Ga5Sb4As (space group R3m) by PET-OMat-S (machine-learned potential) → energy of formation -0.16 eV/atom
Mg$_2$CdZnO$_4$ (space group P4/mmm) by PW91 → energy of formation -1.98 eV/atom
Ti$_2$TaVO$_8$ (space group Cmm2) by r2SCAN meta-GGA (remark: doubtful: it includes the strain energy of another functional's geometry) → energy of formation -3.14 eV/atom
Ni$_7$AuIn$_4$ (space group P2/m) by DFT-LDA (remark: doubtful: it includes the strain energy of another functional's geometry) → energy of formation -0.11 eV/atom
Be$_3$TlPBi$_2$ (space group P-6m2) by PET-MAD-S 1.6 (machine-learned potential) → energy of formation 0.13 eV/atom
MoMnNi2 (space group Pmmm) by DFT (PBEsol) (remark: not the ground state) → energy of formation 0.00 eV/atom
ZrMoTe$_4$ (space group P-6m2) by rev-vdW-DF2 → energy of formation -0.47 eV/atom
Hf$_3$S$_5$Se (space group P3m1) by DFT-LDA (remark: doubtful: it includes the strain energy of another functional's geometry) → energy of formation -1.64 eV/atom
HfZrV$_2$Si$_4$ (space group Pmmm) by DFT (PBEsol) → energy of formation -0.41 eV/atom
Li18Sn5Si3 (space group P3m1) by r2SCAN meta-GGA (remark: doubtful: it includes the strain energy of another functional's geometry) → energy of formation -0.33 eV/atom
AgNbP$_2$ (space group R-3m) by vdW-DF-C09 → energy of formation -0.20 eV/atom
CuCrP$_2$S$_6$ (space group C2) by rev-vdW-DF2 → energy of formation -0.44 eV/atom
Nb$_4$Te$_3$ (space group R-3m) by DFT (PBEsol) → energy of formation 0.06 eV/atom
In$_2$AlAs$_3$ (space group P3m1) by DFT (PBEsol) (remark: doubtful) → energy of formation -0.24 eV/atom
monoclinic ZnFeB₈ (space group C2/m) by PET-OMat-S (machine-learned potential) → energy of formation 0.26 eV/atom
Pb$_2$CuO$_2$Cl$_2$ (space group I4/mmm) by rev-vdW-DF2 → energy of formation -1.14 eV/atom
SnCdO$_2$ (space group P4mm) by vdW-DF → energy of formation -1.20 eV/atom
GaB$_5$P$_6$ (space group Cm) by MACE-MPA-0 (machine-learned potential) → energy of formation -0.27 eV/atom
Mg$_2$Cd$_4$ZnSe$_7$ (space group R3m) by DFT (PBE) (remark: doubtful: it includes the strain energy of another functional's geometry) → energy of formation -0.79 eV/atom
Ba$_2$F$_3$Cl (space group R3m) by r2SCAN meta-GGA (remark: doubtful: it includes the strain energy of another functional's geometry) → energy of formation -3.82 eV/atom
SnSi5C2Ge4 (space group Pm) by DFT (PBEsol) → energy of formation 0.24 eV/atom
YGaGe (space group P-62m) by PET-OMAD-S (machine-learned potential) → energy of formation -0.59 eV/atom
K$_5$NaSe$_3$ (space group P-62m) by r2SCAN meta-GGA → energy of formation -1.12 eV/atom
YNiC2 (space group Amm2) by DFT (PBEsol) → energy of formation -0.41 eV/atom
HfCrC$_2$ (space group P4/mmm) by MACE-MPA-0 (machine-learned potential) (remark: not the ground state) → energy of formation -0.26 eV/atom
cubic perovskite PbTiO$_3$ by r2SCAN meta-GGA → energy of formation -2.56 eV/atom; vs experiment: PbTiO3 (P4mm): formation enthalpy -1191 kJ/mol (single crystal, 298 K, Knudsen effusion mass spectrometry with DSC heat capacities)
K$_2$NiF$_6$ (space group Fm-3m) by DFT (PBEsol) → energy of formation -2.22 eV/atom; vs experiment: formation enthalpy -1963 kJ/mol, or -2.261 eV per atom (at 298 K, by solution calorimetry)
CoSe (space group P6$_3$/mmc) by rSCAN (remark: doubtful: it includes the strain energy of another functional's geometry) → energy of formation -0.07 eV/atom; vs experiment: formation enthalpy -14.6 kcal/mol (298 K)
WHfV$_2$O$_8$ (space group Cmmm), spins ferromagnetic by DFT-LDA → energy of formation -2.89 eV/atom
orthorhombic Pt₂FeCr (space group Pmmm) by PET-OMat-S (machine-learned potential) → energy of formation -0.19 eV/atom
ZrTiGe$_2$ (space group Pmn2$_1$) by PET-OMat-S (machine-learned potential) → energy of formation -0.69 eV/atom
Cr$_2$Te$_3$ (space group R-3) by DFT (PBEsol) (remark: doubtful: it includes the strain energy of another functional's geometry) → energy of formation -0.13 eV/atom